K2Mn(SO4)2·2H2O (P-1): theory against experiment

### Volume
| source | value | notes |
|---|---|---|
| BLYP | 13.02 Å³/atom | calculated |
| GGA-PBE | 12.58 Å³/atom | calculated |
| rev-vdW-DF2 | 11.85 Å³/atom | calculated |
| optB86b-vdW | 11.77 Å³/atom | calculated |
| MS2 | 11.96 Å³/atom | calculated |
| HSEsol | 11.68 Å³/atom | calculated |
| SCAN | 11.64 Å³/atom | calculated |
| PBE0 | 12.21 Å³/atom | calculated |
| B3LYP | 12.52 Å³/atom | calculated |
| BEEF-vdW | 12.84 Å³/atom | calculated |
| r²SCAN | 11.8 Å³/atom | calculated |
| GGA-PBEsol | 11.83 Å³/atom | calculated |
| LDA | 10.98 Å³/atom | calculated |
| HSE | 12.23 Å³/atom | calculated |
| measured | 11.94 Å³/atom | diffraction |